First-principles data

crystal  space group  system  functional  calculated Eg [eV]  experiment
LiZrCoPb  P4/nmm  -  PBEsol  0.00  -
CrPdP  #189  ↑↑↓ spin order  rVV10  0.00  -
Rh4Ni2In2BC  #139  -  HSE06  0.00  -
HfTa3Si2C6  P3m1  -  HSE06  0.00  -
MnOs3Al2  Cmmm  at 8 GPa  r2SCAN  0.00  -
Sc2Ru6B  #225  -  r2SCAN-L  0.00  -
Cu3AsCl3  #6  -  PBEsol  0.00  -
Ag2HgSnS2Te2  #42  -  r2SCAN  0.00  -
ZrHfSe2Te2  P2/m  -  v2-sregTM  0.00  -
SrCu2O2  I41/amd  +2% biaxial strain in the (100) plane  rSCAN  1.99  unstrained SrCu2O2 (I41/amd): band gap = 3.3 eV (298 K)
Cu2ZnSiSe4  Pmn21  at 1 GPa  r2SCAN  0.99  Cu2ZnSiSe4 (Pmn21): band gap = 2.35 eV (roughly, a direct gap, at room temperature, by electrolyte electroreflectance, on a single crystal)
Ru7Co  #225  (001)-plane biaxial strain: +1.6%, cell clamped out of plane  optB88-vdW  0.00  -
In3Al2BAs6  #156  -  optPBE-vdW  0.00  -
Ba2CaS3  #164  -  WC  1.88  -
ZrGeO4  #8  -  HSE06  4.83  -
Pd2Ni  #139  alternating spin-up and spin-down (101) planes  HSE03  0.00  -
Pt2CoPdNi4Si4  Pmm2  -  HSEsol  0.00  -
C16H24B2P2  P-1  at 0.5 GPa  HISS  5.33  -
C14N2H6SeS  #1  under 4.5 GPa pressure  rVV10  1.35  -
rhombohedral BaBiO3  -  uniaxial [0001] strain of -3%  PBEsol  0.18  -
CO  #62  under 0.5 GPa pressure  r2SCAN+D3(BJ)  5.64  -
NbO  #129  constrained to the VO lattice  HSE06  0.00  unstrained NbO (phase not stated): band gap = 0 eV (a metal, no gap)
Ag3Sn5  Pmmm  -  LDA  0.00  -
HfSn2TiS8  #12  (001)-plane biaxial strain: +1.2%  HSE06  0.92  -
Mg3HgZn4Se8  #156  (0001)-plane biaxial strain: -2%  HSE06  1.50  -
GeSe2  #122  constrained to the GeS2 lattice  B3PW91  2.64  unstrained GeSe2 (amorphous): optical gap = 2.18 eV (298 K, Tauc gap)
Mg3Y3RhAgCu  P-6  -  LAK  0.00  -
Fe6GeO8  #225  under 6 GPa pressure  HSE06  2.68  -
CaPdSi  #14  -  HSE06  0.00  -
Hg3SnTe3S  Cm  -  HSE06  0.00  -
K2MnCl4Br2  #139  uniaxial [001] strain of +2.4%  HSE06  1.37  -
TiC  #194  under 4 GPa pressure  SCAN  0.00  -